DFT results

BaCr2NdO6 (#123) by GGA-PBE => formation enthalpy -2.51 eV/atom
Cl11H3N2Si3 (#146) by r2SCAN+D4 => formation enthalpy -1.07 eV/atom
Ag2PbS4Si (#121) by HSE => calculated Eg^dir 1.84 eV
BaFe7La (#166) by r²SCAN => largest atomic magnetic moment 2.88 μ_B, net magnetization 1.29 T, magnitude of the spin polarisation of the Fermi-level density of states 60 %, energetic preference for ferromagnetism over the lowest-lying alternative ordering 43 meV per magnetic atom
rutile O2Pd by HSE => formation enthalpy -0.20 eV/atom
N3Na3Os (#36) by r²SCAN => magnetic moment per atom 0.00 μB per atom
Zr3FeSb5 (P-62m) by r²SCAN => mass density 7.65 g/cm³, decomposition energy ΔEd (compound minus competing phases) 286 meV atom⁻¹, cohesion energy 4.15 eV/atom, D(EF) 0.42 per eV per atom
CuO6V2 (#98) by r2SCAN+U => largest atomic magnetic moment 0.66 μ_B, net magnetization 0.04 T, energetic preference for ferromagnetism over the lowest-lying alternative ordering 1 meV per magnetic atom; vs measured: CuO6V2 (triclinic, P-1): ordered moment = 0.72 μB (for Cu, 0 K, powder neutron diffraction with NMR extrapolation)
FeH4MgO4 (#164) by r2SCAN+rVV10 => magnetic moment per atom 0.40 μB per atom
Gd2S3 (Pnma) by GGA-PBE => largest atomic magnetic moment 6.89 μ_B, net magnetization 0.00 T, energetic preference for ferromagnetism over the lowest-lying alternative ordering -7 meV per magnetic atom
YTi2Ge (Cmcm) by GGA-PBE => mass density 5.26 g/cm³, decomposition energy ΔEd (compound minus competing phases) -13 meV atom⁻¹, cohesion energy 5.17 eV/atom, D(EF) 0.70 per eV per atom
IrPaSn (#216) by r2SCAN+rVV10 => rigidity modulus 54.3 GPa, modulus of elasticity in tension 146 GPa